Computed values

Formula & Symmetry & Case & Method & Remark & Average volume per atom [Å^3/atom] & observed \\
\hline
zirconium nickel germanide ZrNi$_6$Ge$_6$ & P6/mmm & - & GGA-PBEsol & - & 13.1 & - \\
Sr$_2$OSe & P4/nmm & - & BEEF-vdW & - & 25.9 & - \\
TiSTe & P3m1 & - & rev-vdW-DF2 & - & 23.1 & - \\
Cd$_4$Mg$_3$S$_2$Se$_5$ & R3m & +1.2% biaxial strain in the (11-20) plane & GGA-PBEsol & - & 21.0 & - \\
In$_3$AlGaPAs$_4$ & C2 & -1.5% biaxial strain in the (100) plane & HSE & - & 25.0 & - \\
titanium niobium antimonide TiNbSb & P4/nmm & - & PET-OMat-S (machine-learned potential) & - & 18.9 & - \\
intermetallic La$_3$Co$_2$Sn$_7$ & Cmmm & - & GGA-PBEsol & - & 23.8 & volume 24.28 Å³/atom (diffraction) \\
BiPOS$_2$ & P4/nmm & at 2 GPa & SevenNet-0+D3(BJ) (machine-learned potential) & - & 18.2 & - \\
intermetallic Ta$_8$W & I4/mmm & - & GGA-PBEsol & - & 17.4 & - \\
Sn$_4$CSi$_3$ & Amm2 & -0.5% biaxial strain in the (001) plane & PET-MAD-S 1.6 (machine-learned potential) & - & 24.1 & - \\
C$_{10}$H$_{22}$ (decane) & P$\bar{1}$ & - & rVV10 & doubtful & 7.3 & volume 7.93 Å³/atom (150 K, diffraction) \\
MgAl$_2$Se$_2$Te$_2$ & C2 & - & r²SCAN & - & 29.2 & - \\